First-principles data

| compound | symmetry | case | theory | remark | result | experimental value |
|---|---|---|---|---|---|---|
| CdSnAs2 (cadmium tin diarsenide) | Ama2, #40 | - | LDA | - | density of states within about 0.4 eV of the Fermi level 0.144 states/eV per atom | - |
| GaAl2As3 | P3m1, #156 | - | WC | - | calculated band gap 1.06 eV | - |
| PbHgSe2 | P3m1, #156 | - | PBEsol | - | hole mass (harmonic mean over directions) 0.578 m_e | - |
| ordered InP0.4As0.6 | I-4m2, #119 | -0.8% (110) biaxial strain | SOGGA11 | doubtful: the gap is so narrow that the bands may be crossed or inverted | calculated band gap 0.14 eV | InP0.4As0.6 (alloy, F-43m): band gap 0.79 eV (film, 77 K, photoluminescence) |
| ordered Cd0.5Hg0.5Se0.25Te0.75 | P3m1, #156 | - | SevenNet-l3i5 (machine-learned potential) | - | elastic constant C44 10.39 GPa; Poisson's ratio (Hill average) 0.354; longitudinal speed of sound in a polycrystal 2.801 km/s; transverse speed of sound in a polycrystal 1.333 km/s; elastic Debye temperature 136.2 K | - |
| delafossite copper indium oxide | - | - | HSE06 | - | mean electron mass 0.46 m_e | - |
| ReSTe | Cm, #8 | - | HSE06 | doubtful: it includes the strain energy of another functional's geometry | energy of formation -0.20 eV/atom | - |
| PtPd5As | P4/mmm, #123 | -0.75% (001) biaxial strain | PBEsol | - | volume 15.2 Å³/atom | - |
| FeCo4Pt | P6/mmm, #191 | strained +1.5% in shear between [0001] and [11-20] | HISS | - | net moment 1.86 μB/atom | - |
| SiNH6F | R3m, #160 | at 2 gigapascals | rev-vdW-DF2 | - | onset of strong absorption (10 per μm) 6.458 eV; reflectance at 589 nm 6.203 %; refractive index at 589 nm 1.663; extinction coefficient at 589 nm 0.000; refractive index at 193 nm 2.196; extinction coefficient at 193 nm 0.140 | - |
| Hf2Zr3N4 | P-3m1, #164 | +3% (0001) biaxial strain | PBEsol | - | calculated band gap 0.00 eV | - |
| HfCoNiSi3 | R3m, #160 | +1% (0001) biaxial strain | PBEsol | - | volume 14.5 Å³/atom | - |
| IrGa4Al | I4/mcm, #140 | - | LDA | - | calculated band gap 0.00 eV | - |
| PbTe (lead monotelluride) | P6_3/mmc, #194 | under uniaxial strain of +1% in the [0001] direction | HSE06 | - | calculated smallest direct gap 0.565 eV; median energy of the optical transitions 2.967 eV; energy relative to the unstrained cell 0.556 meV/atom; uniaxial stress, positive in tension 0.514 GPa | unstrained PbTe (rocksalt, Fm-3m): smallest direct gap 0.32 eV (300 K, direct) |
| SrCu3O4 | Cmmm | - | MACE-MPA-0 (machine-learned potential) | - | volume 13.8 Å³/atom | - |
| IrNi | I4_1/amd, #141 | - | SevenNet-0 (machine-learned potential) | - | energy of formation 0.01 eV/atom | - |